formula; space group; system; method; remark; result; measured
YAgAs; No. 187; -; PET-OMat-S (machine-learned potential); -; "elastic tensor component C44 37.09 GPa; Poisson's ratio (Voigt–Reuss–Hill average) 0.343; longitudinal acoustic velocity (polycrystalline average) 4.074 km/s; aggregate shear-wave velocity VS 1.991 km/s; θD^el 238.6 K"; -
ordered KTa0.5Nb0.5O3; No. 8; -; MACE-MPA-0+D3(BJ) (machine-learned potential); -; heat of formation -2.77 eV/atom; -
B1 lead sulfide; -; ε_[110] = +1%, uniaxial; DFT-r2SCAN; without LO-TO splitting; ω_max(Γ) 44 cm⁻¹; unstrained PbS (Fm-3m): highest zone-centre phonon = 65.04 cm⁻¹ (300 K, zone-centre TO phonon)
ThIn2F6; No. 189; -; SCAN+rVV10; -; heat of formation -3.26 eV/atom; -